PBE predicts that InScO₃ (space group R32, No. 155) has a formation energy from the elements of -2.48 eV/atom.

LDA gives WMoIrAg (space group Pmm2, No. 25) ([100] axis strained by +1.6%, remaining dimensions unchanged) (remark: doubtful) an E_strained − E_unstrained of 5.634 meV per atom.

rVV10 gives GeSi₃C₃Sn (space group P3m1, No. 156) a formation energy from the elements of 0.00 eV/atom.

PBE gives 4H diamond (C) (space group P63/mmc) a mean atomic volume of 5.7 Å3/atom. In the lab, C (Fd-3m) shows a volume of 5.67 Å³/atom (303 K, diffraction).

r2SCAN gives a 2D sheet of PdTiMoSe₆ an electronic DOS in a window of about ±0.2 eV centered on the Fermi energy of 0.211 states/eV per atom.

PBEsol predicts that B2 NiAl (P = 3 GPa) (remark: without LO-TO splitting) has a highest-frequency Γ mode without LO–TO splitting of 314 1/cm.

PBE predicts that InP (space group R3̄m, No. 166) has a mean atomic volume of 26.7 Å3/atom. When InP (F-43m) is measured, the volume is 25.27 Å³/atom (diffraction).

HSE06@PBE predicts that La₃YO₆ (space group P3m1, No. 156) ([11̄00] axis strained by -3%, remaining dimensions unchanged) has a computed energy gap of 5.81 eV.

HSE06@PBE predicts that LaBi₃O₈ (space group Cm, No. 8) ((100)-plane biaxial strain: +4.5%) has a computed lowest direct band-gap energy E_dir of 2.069 eV.

PBE gives ScGaAl₂N₄ (space group P3m1, No. 156) a Debye characteristic temperature from elastic data of 662.0 K.

PBEsol gives BaSrTi₂O₆ (space group P4/mmm, No. 123) (+2.25% [110]/[001] shear strain) an electron effective mass of 0.58 m_0.

revPBE predicts that GaAlN₂ (space group P3m1, No. 156) has a mean atomic volume of 11.3 Å3/atom.

vdW-DF-cx predicts that CoRuNi (space group P3m1, No. 156) has a mean atomic volume of 11.7 Å3/atom.

r2SCAN predicts that Y₂OTe₂ (space group P6̄m2, No. 187) has a mean atomic volume of 27.8 Å3/atom.

PBE predicts that MnSi (space group P2₁3, No. 198) (lattice parameters set to RhSi values) (remark: without LO-TO splitting) has a highest-frequency Γ mode without LO–TO splitting of 374 1/cm. As measured, unstrained MnSi (B20 cubic, P213) has a highest zone-centre phonon of 450.9 cm⁻¹ (single crystal, 40 K, inelastic neutron scattering).

HSE06@PBE gives TaNbN₂ (space group Imm2, No. 44) ((001)-plane biaxial strain: -1.5%) a computed lowest direct band-gap energy E_dir of 1.383 eV.

r2SCAN predicts that a 2D sheet of TiPtS₃Se has a computed lowest direct band-gap energy E_dir of 1.298 eV.

PBE gives CuIn (space group Pm3̄m, No. 221) an electronic DOS in a window of about ±0.2 eV centered on the Fermi energy of 0.396 states/eV per atom and a ΔE relative to P3m1 of -65.33 meV per atom.

PBE+U predicts that Gd₆CdSi₂Te₁₄ (space group P3, No. 143) has a lattice constant a of 11.24 Å and a c-axis lattice parameter of 6.521 Å.

PBEsol predicts that RbNaHI (space group P4mm, No. 99) (+2% [001] uniaxial strain) has a computed lowest direct band-gap energy E_dir of 3.468 eV.

MACE-MPA-0 (machine-learned potential) predicts that Pb3ZrTi2O9 (space group P4mm) (+1.6% uniaxial strain along [001]) has an E_strained − E_unstrained of 0.294 meV per atom and a tension-positive uniaxial stress of 0.409 GPa.

mBJ gives Na₂Sb₂TeSe₃ (space group Pm, No. 6) ((001)-plane biaxial strain: -2%) a computed energy gap of 1.29 eV.

MACE-MPA-0 (machine-learned potential) predicts that HfSnSi₂O₈ (space group I4̄m2, No. 119) has a C44 of 85.28 GPa, a Poisson's ratio (Voigt–Reuss–Hill average) of 0.307, a v_L (polycrystal) of 7.338 km/s, a transverse wave speed c_T in a polycrystalline solid of 3.873 km/s and a Debye characteristic temperature from elastic data of 579.8 K.

HSE03 gives Ag₂AuCl₃ (space group P3̄m1, No. 164) (lattice parameters set to Ag₂AuBr₃ values) a computed energy gap of 1.28 eV.

r2SCAN predicts that SnSi3S8 (space group C2) (+3.6% shear strain between [010] and [001]) has an electron effective mass of 0.65 m_0.

PBEsol predicts that BaSnTe₂ (space group R3̄m, No. 166) has a mean atomic volume of 36.8 Å3/atom.

PBEsol predicts that BaCrSb2 (space group I4/mmm) has a mean atomic volume of 30.0 Å3/atom.

MACE-MPA-0 (machine-learned potential) gives Co₂NiCu₂ (space group R3m, No. 160) a polycrystalline shear modulus in the Voigt-Reuss-Hill approximation of 77.60 GPa, an aggregate Young's modulus Y (VRH) of 201.9 GPa, a C11 of 302.6 GPa, a C12 of 120.4 GPa, a C13 of 91.66 GPa and a C33 of 312.5 GPa.

MACE-MPA-0 (machine-learned potential) predicts that a 2D sheet of ZrS₂ has a lowest optical phonon frequency at Γ (imaginary shown as negative) of 169.4 1/cm.

HSE06@PBE gives W₂S₃Se (space group P3m1, No. 156) (+1% biaxial strain parallel to (0001), zero out-of-plane strain) a computed energy gap of 1.28 eV.

PBEsol gives GaIn2As3 (space group P3m1) a mean atomic volume of 26.4 Å3/atom.

CHGNet 0.3.0 (machine-learned potential) gives VWO₅ (space group Amm2, No. 38) a lowest optical phonon frequency at Γ (imaginary shown as negative) of -340.0 1/cm.